Within PBEsol, SnPb5O8 (P2/m, No. 10) is found to have an atomic volume of 16 Å3/atom. The point defect Zn(Al) in NaAlF4 (P2_1/m, No. 11) (substituted fraction x = 1/4) was studied in HSE06, where its computed max. energy gap near E_F equals 7.470 eV, its computed occupied-unoccupied gap equals 1.209 eV, its net spin magnetic moment per cell equals 1 Bohr magnetons and its largest single-site spin moment (m_max) equals 0.278 Bohr magnetons. Within HISS, the (010) facet of B5PAs2Sb2 (Imm2, No. 44) (slab thickness = 6.9 Å) is found to have a computed minimum direct energy gap of 1.573 eV. Within HSE06, the (100) facet of Rh2O3(II)-type Fe2O3 (slab thickness = 3.4 Å) (remark: doubtful) is found to have an electron affinity χ of 4.9 eV. When Fe2O3 (α, R-3c) is measured, the electron affinity is 4.5 eV. A neutral Mg interstitial in RbMg4Bi3 (P4/mmm) (32-atom cell, from the pure elements) was studied in vdW-DF3-opt1 (remark: doubtful: it includes the strain energy of another functional's geometry), where its formation energy E_f equals 0.9 eV. The (11-20) facet of NiGeO3 (R-3, No. 148) (slab thickness = 4.9 Å) was studied in HSE06, where its E_vac − E_VBM equals 7.8 eV. Nb4AlGeC2 (P-6m2) was studied in PBEsol, where its atomic volume equals 14 Å3/atom. A neutral La vacancy in La2Ir4GaAs3 (P-4m2) (30-atom cell, from the pure elements) was studied in PET-OMAD-S (machine-learned potential), where its formation energy E_f equals 4.2 eV. Within r2SCAN, the point defect Te(Cu)⁰ in SrScCuTe3 (P2_1/m, No. 11) (simulation box of 24 atoms) is found to have a computed occupied-unoccupied gap of 0.000 eV. Within HSE06, Zr substituting for Sn in orthorhombic SrSnO3 (Pnma) (1 in 8) is found to have a computed max. energy gap near E_F of 4.069 eV and a computed occupied-unoccupied gap of 4.069 eV. When undoped SrSnO3 (orthorhombic perovskite, Pnma) is measured, the band gap is 4.27 eV (indirect). Within BEEF-vdW, Ni3Sn4 (R-3m) (remark: doubtful: it includes the strain energy of another functional's geometry) is found to have a ΔH_f of -0.2 eV per atom. When Ni3Sn4 (C2/m) is measured, the formation enthalpy is -177.3 kJ/mol. Within PBEsol, a (100)-oriented slab of Ta8Pd (ca. 10 Å thick, outermost tantalum exchanged for titanium) (remark: doubtful) is found to have a largest single-site spin moment (m_max) of 0.156 Bohr magnetons. Within PBEsol, the (110) facet of Sc2RuCo (Fm-3m, No. 225) (slab thickness = 11.0 Å) is found to have a density of states within about 0.2 eV of the Fermi energy of 0.848 states/eV per atom. Within mBEEF, As4Sb4TeSe5 (P2/m, No. 10) is found to have a computed band gap of 0.0 eV. Within PET-MAD-S 1.6 (machine-learned potential), Ba2Ag2Zn4GaPb (C2, No. 5) is found to have a compression modulus of 44 GPa. The (100) facet of FeCoPtNi (I-4m2, No. 119) (slab thickness = 7.3 Å) was studied in PBEsol, where its electron work function equals 4.9 eV.